Computed values

r2SCAN gives CrNi6Sn in P4/mmm a lattice constant a of 3.613 Å and a lattice constant c of 7.193 Å.
r2SCAN gives a $\mathrm{Re_{Mg}}$ center in cubic magnesium germanide (1 out of 16) a lattice constant a of 6.320 Å, a mean distance from the doped site to its 4 nearest neighbours of 2.623 Å and a change in volume per atom of -2.131 %.
r2SCAN predicts that a $\mathrm{Al_{Zn}}$ center (next to 3 Au and 9 Zn) in Au1 Zn5 in P$\bar{6}$2m (20% Al doping) has a lattice constant a of 4.630 Å, a lattice constant c of 4.825 Å and a mean distance from the doped site to its 12 nearest neighbours of 2.767 Å.
r2SCAN gives a $\mathrm{Sb_{Se}}$ center in S6 Se2 Sn3 Ti1 in C2 (1 out of 4) a lattice constant a of 12.75 Å, a lattice constant b of 7.503 Å, a lattice constant c of 7.271 Å and a change in volume per atom of 1.590 %.
r2SCAN gives Pb substituting for Al in LiCd2AlSe4 in I-4 (1 in 5) a lattice constant a of 5.933 Å, a lattice constant c of 11.98 Å, a mean distance from the doped site to its 4 nearest neighbours of 2.788 Å and a change in volume per atom of 2.579 %.
In experiments on Ba3 Mn1 N3 (P63/m), a = 8.05 Å. r2SCAN gives Ba3 Mn1 N3 in P6$_{3}$/m a lattice constant a of 8.144 Å and a lattice constant c of 5.504 Å.
r2SCAN predicts that a $\mathrm{As_{Te}}$ center (next to 4 Hg) in Hg2 Mg3 Te6 Zn1 in P3m1 (1 out of 18) has a lattice constant a of 4.524 Å, a lattice constant c of 22.32 Å, a mean distance from the doped site to its 4 nearest neighbours of 2.575 Å and a change in volume per atom of -1.466 %.
PBEsol predicts that Au1 Ga2 Mn1 in Pmma has a lattice constant a of 6.461 Å, a lattice constant b of 2.792 Å, a lattice constant c of 6.705 Å, a density of 10.74 g/cm³, a mean distance to the nearest neighbour of 2.553 Å and a mean distance from Mn to its 12 nearest neighbours of 2.683 Å.